First-principles data

In experiments on AlIn3P4 (alloy, P63mc), the band gap is 2.05 eV (nanostructure, 300 K, cathodoluminescence). When AlIn<sub>3</sub>P<sub>4</sub> in Cm, no. 8 is calculated with LDA, the calculated smallest direct gap is 1.155 eV.

As measured, unstrained Si3N4 (Fd-3m) has a band gap of 5.05 eV. When β-silicon nitride (uniaxial strain ε = +3.6% along [11-20]) is calculated with PBEsol, the calculated smallest direct gap is 4.432 eV.

When MnPtAgGe in F-43m, no. 216 is calculated with LDA, the volume is 14.8 Å³ per atom.

When Al<sub>3</sub>NP<sub>2</sub> in P3m1, no. 156 is calculated with PET-MAD-S 1.6 (machine-learned potential), the lowest optical phonon at the zone centre (negative if imaginary) is 103.0 cm⁻¹.

When CdZnS<sub>2</sub> in P3m1, no. 156 is calculated with PBE, the formation energy is -0.71 eV per atom.

When LiBiNb<sub>2</sub>O<sub>6</sub> in P4/mmm, no. 123 is calculated with PET-OMAD-S (machine-learned potential), the volume is 12.7 Å³ per atom.

We ran SevenNet-l3i5 (machine-learned potential) on BAlNP in R3m, no. 160 (-1% biaxial strain parallel to (0001)) and found that its energy relative to the unstrained cell is 2.391 meV/atom and its mean in-plane stress, positive in tension is -3.373 GPa.

We ran HSE06@PBE on SrAl2HfO6 in Imm2 (at 3 GPa) and found that its calculated smallest direct gap is 5.929 eV.

When KLaTi<sub>2</sub>O<sub>6</sub> in Fm-3m, no. 225 is calculated with HSEsol, the calculated band gap is 3.23 eV.

When BaMgCd<sub>4</sub>Sb<sub>4</sub> in P2/m, no. 10 is calculated with PET-OMat-S (machine-learned potential), the volume is 30.6 Å³ per atom.

We ran PW91 on Fe<sub>2</sub>CoPd in P-6m2, no. 187 and found that its density of states within about 0.2 eV of the Fermi level is 1.257 states/eV per atom, its mean Fermi velocity is 2.267 10⁵ m/s, its spin polarisation near the Fermi level is -73.03 % and its largest spin moment on one atom is 2.688 μB.

When MoCu in P4/mmm, no. 123 is calculated with PET-OMAD-S (machine-learned potential) (remark: without LO-TO splitting), the highest zone-center phonon is 248 cm⁻¹.

In the lab, unstrained Si (diamond cubic, Fd-3m) shows a highest zone-centre phonon of 520.4 cm⁻¹ (Raman spectroscopy). We ran SCC-DFTB (tight binding) on R8 Si in R-3 (+0.5% biaxial strain in the (0001) plane) (remark: without LO-TO splitting) and found that its highest zone-center phonon is 480 cm⁻¹.

We ran PET-MAD-S 1.6 (machine-learned potential) on a sheet of GeSe2 (+0.8% biaxial strain in its plane) and found that its lowest optical phonon at the zone centre (negative if imaginary) is 83.37 cm⁻¹.

We ran PET-OMAD-S (machine-learned potential) on SnSi<sub>3</sub>Ge<sub>4</sub> in Amm2, no. 38 (+2.4% biaxial strain parallel to (001)) and found that its energy relative to the unstrained cell is 7.954 meV/atom and its mean in-plane stress, positive in tension is 2.285 GPa.

We ran PBEsol on Lu<sub>2</sub>GaAlO<sub>6</sub> in C2/m, no. 12 and found that its mean distance from the Lu site to its first shell of neighbours is 2.211 Å.

When CaPb<sub>3</sub> in Pm-3m, no. 221 is calculated with PBE (remark: doubtful), the density of states within about 0.2 eV of the Fermi level is 0.384 states/eV per atom and the mean Fermi velocity is 4.842 10⁵ m/s.

We ran PBEsol on MgZnSi2O6 in R3 and found that its calculated band gap is 4.21 eV.

When MgZn<sub>3</sub>O<sub>4</sub> in P3m1, no. 156 (+1.6% biaxial strain parallel to (0001)) is calculated with rigid-ion Morse (force field), the energy relative to the unstrained cell is 2.842 meV/atom and the mean in-plane stress, positive in tension is 2.281 GPa.

In experiments on unstrained Fe (Im-3m), the ordered moment is 2.18 μB (for Fe, net of 3d and 4s parts, neutron diffraction). We ran r2SCAN on α-iron (-1% biaxial strain parallel to (001)) and found that its density of states within about 0.2 eV of the Fermi level is 0.716 states/eV per atom, its mean Fermi velocity is 4.434 10⁵ m/s, its spin polarisation near the Fermi level is -66.84 % and its largest spin moment on one atom is 2.664 μB.

We ran PBEsol on GaAl<sub>3</sub>N<sub>4</sub> in C2/m, no. 12 (-1% biaxial strain parallel to (001)) and found that its hole mass (harmonic mean over directions) is 0.522 m_e, its energy relative to the unstrained cell is 2.701 meV/atom and its mean in-plane stress, positive in tension is -4.204 GPa.

Experiment gives Bi (R-3m) a shear modulus of 12 GPa (static), a Young's modulus of 31.9 GPa (rhombohedral), a C11 of 63.7 GPa (trigonal, single crystal, 298 K, adiabatic), a C12 of 24.9 GPa (trigonal, single crystal, 298 K, adiabatic), a C13 of 24.5 GPa (single crystal, 301 K, adiabatic) and a C33 of 38.1 GPa (single crystal, 301 K, adiabatic). We ran MACE-MPA-0 (machine-learned potential) on rhombohedral bismuth in R-3m, no. 166 and found that its shear modulus (Hill average) is 6.93 GPa, its Young's modulus (Hill average) is 19.35 GPa, its elastic constant C11 is 50.31 GPa, its elastic constant C12 is 23.70 GPa, its elastic constant C13 is 27.39 GPa and its elastic constant C33 is 31.27 GPa.

When BaTiO<sub>2</sub> in R3m, no. 160 is calculated with SevenNet-0 (machine-learned potential), the lowest optical phonon at the zone centre (negative if imaginary) is 79.82 cm⁻¹.

When WMoN2 in P-3m1 (+2.4% biaxial strain in the (10-10) plane) is calculated with PBE, the lattice constant c is 5.890 Å, the density is 12.18 g/cm³, the mean distance to the nearest neighbour is 2.207 Å, the shortest distance from Mo to its first shell of neighbours is 2.214 Å, the longest distance from Mo to its first shell of neighbours is 2.229 Å and the strain normal to the (10-10) plane is -1.564 %.

When CdSnNAs in R3m is calculated with PET-OMAD-S (machine-learned potential), the volume is 20.9 Å³ per atom.

When δ-titanium nitride (-0.75% biaxial strain parallel to (001)) is calculated with MEAM (force field), the energy relative to the unstrained cell is 2.387 meV/atom and the mean in-plane stress, positive in tension is -5.401 GPa.

We ran PBE0 on TiSi<sub>2</sub>O<sub>6</sub> in C2, no. 5 and found that its calculated smallest direct gap is 6.855 eV.

When In<sub>3</sub>Ga<sub>4</sub>AlSe<sub>8</sub> in P3m1, no. 156 is calculated with PET-OMat-S+D3(BJ) (machine-learned potential), the formation energy is -0.53 eV per atom.

When ZrMo2ReS8 in P3m1, trigonal is calculated with LDA (remark: doubtful: it includes the strain energy of another functional's geometry), the formation energy is -0.98 eV per atom.

When Ge<sub>3</sub>Si in P3m1, no. 156 is calculated with LDA, the volume is 21.6 Å³ per atom.

We ran PBEsol on half-Heusler TiNiSi and found that its calculated band gap is 0.79 eV.

When PdAuSn<sub>6</sub>Bi<sub>2</sub> in P2, no. 3 (+2.4% biaxial strain parallel to (100)) is calculated with PBEsol, the volume is 25.8 Å³ per atom.